We ran r²SCAN on AgCr$_{7}$N$_{16}$ (No. 38) and found that its bulk elastic modulus is 160 GPa.
We ran r²SCAN on Ca4SiN4 (P21/c) and found that its bulk elastic modulus is 92 GPa.
We ran r2SCAN+rVV10 on K$_{3}$GaV$_{2}$O$_{8}$ (No. 164) and found that its magnetic moment is 0.00 μB/atom.
We ran r²SCAN on Sc$_{3}$TaO$_{7}$ (No. 20) and found that its formation enthalpy is -3.56 eV/atom.
We ran r2SCAN+rVV10 on Pr$_{3}$CuSi$_{3}$ (No. 44) and found that its formation enthalpy is -0.75 eV/atom.
We ran r²SCAN on a (221)-oriented B2 LaAg surface and found that its E$_{vac}$ − E$_{F}$ is 2.76 eV.
We ran r²SCAN on Hf24CrSi15 (Imm2) and found that its bulk elastic modulus is 147 GPa.
We ran G0W0 with spin-orbit coupling on AgMgGaSe$_{3}$ (No. 20) and found that its calculated bandgap is 2.29 eV.
When ScMoN$_{2}$ (No. 12) is calculated with r²SCAN, the magnetic moment is 0.00 μB/atom.
When Y2GaAs (Cmcm) is calculated with r2SCAN+rVV10, the formation enthalpy is -1.29 eV/atom.
We ran r2SCAN+rVV10 on KAgZrS$_{3}$ (No. 11) and found that its rigidity modulus is 16 GPa and its E-modulus is 42 GPa.
When brownmillerite Ba$_{2}$In$_{2}$O$_{5}$ is calculated with r2SCAN+rVV10, the magnetic moment is 0.00 μB/atom.
When the (111) surface of L12 Cu3Al (Pm-3m) is calculated with r²SCAN, the adsorption energy E$_{ads}$ of F at the r2SCAN level is -1.051 eV.
When a neutral vacant oxygen site in Ti$_{2}$CO (No. 141) is calculated with r²SCAN, the vacancy-induced change in total magnetic moment is 0.00 μB.
When LaMgAuP$_{2}$ (No. 156) is calculated with r²SCAN, the magnetic moment is 0.00 μB/atom.
When K24Ag7TiF48 (P-1) is calculated with r²SCAN (remark: the magnetic order is undecided), the largest atomic magnetic moment is 0.96 μB, the magnetisation μ$_{0M}$ is 0.08 T and the energy gain of the FM state over the most stable alternative spin configuration is -1 meV per magnetic atom.
We ran HSEsol on In$_{6}$WO$_{12}$ (No. 148) and found that its average volume per atom is 12.0 Å^3/atom. Experiment gives In6WO12 (R-3) a volume of 12.19 Å³/atom (diffraction).
When a (101)-oriented BaMn$_{2}$V$_{2}$O$_{8}$ surface (No. 142) is calculated with r2SCAN+U, the adsorption energy of atomic hydrogen on a surface anion is -0.08 eV.
When hydrogen in an interstitial position in DyTh$_{2}$ (No. 164) is calculated with r²SCAN (remark: 4f moments left out), the binding energy of a single interstitial H atom is 0.84 eV, the relaxation volume of one H interstitial is 7.4 Å3 and the change in the cell's net magnetic moment due to a single hydrogen interstitial is 0.00 μB.
When Zn3BeSe4 (I-42m) is calculated with LDA, the calculated lowest direct bandgap is 1.88 eV and the calculated band-gap energy (incl. SOC) is 1.75 eV.
When AgCr$_{3}$O$_{8}$ (No. 12) is calculated with HSE06, the calculated bandgap is 2.30 eV.
When Sc$_{4}$Te$_{5}$ (No. 87) is calculated with r2SCAN+rVV10, the bulk elastic modulus is 55 GPa.
We ran HSE06 on Al$_{35}$ZrN$_{36}$ (No. 156) and found that its calculated bandgap is 1.19 eV.
When zinc incorporated on the gallium sublattice in chalcopyrite AgGaTe$_{2}$ is calculated with a hydrogen-like model (on r2SCAN+rVV10's band mass) (remark: a hydrogen-like estimate), the deepest defect level measured from the nearest band edge is 0.03 eV and the acceptor level position above E$_{v}$ is 0.03 eV.
We ran r2SCAN+rVV10 on CuIn$_{2}$PS$_{2}$ (No. 119) and found that its average volume per atom is 22.4 Å^3/atom.
When a neutral O vacancy in Cu2MgO4 (I41/a) is calculated with r²SCAN, the vacancy-induced change in total magnetic moment is 0.00 μB.
When a (110)-oriented thortveitite-type Cd$_{2}$As$_{2}$O$_{7}$ surface (No. 12) is calculated with band alignment (HSE06, as a correction to r2SCAN+rVV10) (remark: about 0.5 eV more on a face of like energy), the hole barrier height Φ$_{h}$ from InP (HSE06, most stable facet) is 2.41 eV.
When AgCuS (No. 62) is calculated with HSE06, the calculated lowest direct bandgap is 1.22 eV and the calculated band-gap energy (incl. SOC) is 1.22 eV. When AgCuS (room-temperature orthorhombic (beta), Cmc21) is measured, the band gap is 0.9 eV (optical diffuse reflectance).
When CdZn$_{2}$Te$_{3}$ (No. 44) is calculated with DD-RSH-CAM with spin-orbit coupling, the calculated bandgap is 2.13 eV.
When HgCd$_{3}$Te$_{4}$ (No. 215) is calculated with HSE06 with spin-orbit coupling where it matters, averaged at 300 K, over all directions, the average effective mass of holes with the HSE06 hybrid functional is 0.48 m₀.
When Rb$_{2}$GeTe$_{5}$ (No. 140) is calculated with r2SCAN+rVV10, the average volume per atom is 35.8 Å^3/atom.
When hydrogen in an interstitial position in A15 Nb$_{3}$Si is calculated with r²SCAN, the binding energy of a single interstitial H atom is 0.24 eV, the relaxation volume of one H interstitial is 3.3 Å3 and the change in the cell's net magnetic moment due to a single hydrogen interstitial is 0.00 μB.